Within PET-OMat-S (machine-learned potential), monoclinic ordered GaP0.625As0.375 (Pm, monoclinic) is found to have a polycrystalline shear modulus in the Voigt-Reuss-Hill approximation of 43.71 GPa and a VRH-averaged elastic modulus E of 107.9 GPa. trigonal Mg2Zn2SSe3 (P3m1, trigonal) (-0.5% (0001) biaxial strain) was studied in DFT-PBEsol, where its static k value equals 8.4. Within DFT-PBE, monoclinic ordered InAs0.6Sb0.4 (C2, monoclinic) is found to have a calculated energy gap of 0.00 eV. In the lab, InAs0.6Sb0.4 (random alloy without CuPt ordering, F-43m) shows a band gap of 0.12 eV (film, 13 K, photoluminescence). Within AM05, monoclinic TaSbO5 (P2/m, monoclinic) (+0.8% (001) biaxial strain) is found to have a calculated lowest direct bandgap of 1.038 eV. Within DFT-r2SCAN, monoclinic Pt7PdGeSi7 (Pm, monoclinic) (uniaxially strained by +1.5% along [001]) is found to have a maximum first-shell Si–neighbour separation r_max of 2.898 angstrom and an average transverse strain of -0.505 %. Within TPSS, tetragonal Pb2TiTaO6 (P4/mmm, tetragonal) (+1% [100] uniaxial strain, lateral dimensions fixed) (remark: doubtful) is found to have a magnetic moment of 0.07 Bohr magnetons per atom. orthorhombic ZrRuCo5Ge6 (Cmm2, orthorhombic) (-3% (010) biaxial strain) was studied in DFT-PBEsol, where its lattice parameter a equals 4.831 angstrom, its unit cell dimension b equals 9.122 angstrom, its cell length c equals 7.493 angstrom, its theoretical density equals 9.281 g/cm3, its average nearest-neighbor distance equals 2.369 angstrom and its minimum distance from Zr to its nearest neighbors equals 2.557 angstrom. Within SevenNet-0 (machine-learned potential), tetragonal copper(II) oxide (CuO) (P4_2/mmc, tetragonal) is found to have a heat of formation of -0.61 eV per atom. When CuO (C2/c) is measured, the formation enthalpy is -37.1 kcal/mol (298 K). Within PET-OMat-S (machine-learned potential), trigonal Cd6SSe2Te3 (P3m1, trigonal) is found to have a bulk modulus B_0 of 40 GPa. orthorhombic MnNiSSe (Pmc2_1, orthorhombic) was studied in DFT (LDA), where its average DOS within approximately ±0.2 eV of the Fermi level equals 0.426 states/eV per atom, its spin polarization around the Fermi energy equals 77.54 % and its maximum local spin moment equals 3.607 μB. Al5InN4As2 (Cm) was studied in RPBE+D3, where its average DOS within approximately ±0.4 eV of the Fermi level equals 0.043 states/eV per atom. CuZrMoO6 (P42nm) was studied in DFT-PBEsol, where its maximum local spin moment equals 0.574 μB. A sheet of TiSnS4 (+1.2% in-plane biaxial strain) was studied in DFT-r2SCAN, where its ionization energy equals 6.86 eV. MgCdSe2 (P3m1) was studied in DFT-PBE (remark: doubtful), where its static k value equals 9.0. Within DFT-PBEsol, CsCl-type BeCo is found to have a volume of 8.4 Å³/atom. In experiments on BeCo (Pm-3m), the volume is 8.85 Å³/atom (diffraction). Within revPBE, orthorhombic Pt3Cd3Sn2 (Pmm2, orthorhombic) is found to have an average DOS within approximately ±0.2 eV of the Fermi level of 0.367 states/eV per atom.